DFT results

K$_{2}$Na$_{4}$Rb$_{2}$SSe$_{3}$ (I4mm, no. 107) by LMBJ -> calculated E$_{gap}$ 4.3 eV
Ru2GaGe (Fm-3m) by HSE06 hybrid DFT -> calculated E$_{gap}$ 0.0 eV
B4AsSb3 (I-42m) by HSE06 hybrid DFT -> calculated E$_{gap}$ 1.4 eV
BrIIn$_{2}$Se$_{2}$ (Cm, no. 8) by RS-DDH -> calculated E$_{gap}$ 2.8 eV
scheelite-type O$_{4}$ScV (I4$_{1}$/a, no. 88) by N12-SX -> calculated E$_{gap}$ 4.0 eV [experiment: O4ScV (I41/amd): optical gap 3.49 eV (77 K, lowest band of the luminescence excitation spectrum)]
cubic CsO$_{3}$Ta by HSE06 hybrid DFT -> calculated E$_{gap}$ 3.1 eV
MgZn3O4 (P-43m) by DD-r2SCANH -> calculated E$_{gap}$ 3.9 eV [experiment: MgZn3O4 (alloy, P63mc): band gap 3.83 eV (film, optical absorption)]
AlVO4 (P2/c) by HSE06 hybrid DFT -> calculated E$_{gap}$ 2.9 eV
OSb$_{2}$Sr$_{4}$ (I4mm, no. 107), constrained to the Sr$_{4}$Bi$_{2}$O lattice by r2SCAN meta-GGA -> calculated E$_{gap}$ 1.4 eV
HgMg$_{3}$Se$_{3}$Te (P3m1, no. 156), +1.2% (11-20) biaxial strain by B3LYP+SOC -> calculated E$_{gap}$ 1.1 eV
silver iron oxide AgFeO$_{2}$ (I-42d, no. 122) by r2SCAN+rVV10 -> calculated E$_{gap}$ 0.9 eV [experiment: AgFeO2 (3-layer polytype, R-3m): optical gap 1.82 eV (powder, diffuse reflectance)]
titanium tin tantalum selenide TiSnTaSe$_{6}$ (P3m1, no. 156), +2% (10-10) biaxial strain by revTPSS -> calculated E$_{gap}$ 0.0 eV
potassium rubidium mercury telluride KRbHgTe (F-43m, no. 216) by HSE06 hybrid DFT -> calculated E$_{gap}$ 2.5 eV
Ti3W3Si4 (Amm2) by SCAN -> calculated E$_{gap}$ 0.0 eV
barium calcium sulfide BaCa$_{2}$S$_{3}$ (Immm, no. 71) by HSEsol -> calculated E$_{gap}$ 3.1 eV
MoSTe (R3m, no. 160), +2% (0001) biaxial strain by B1WC -> calculated E$_{gap}$ 1.0 eV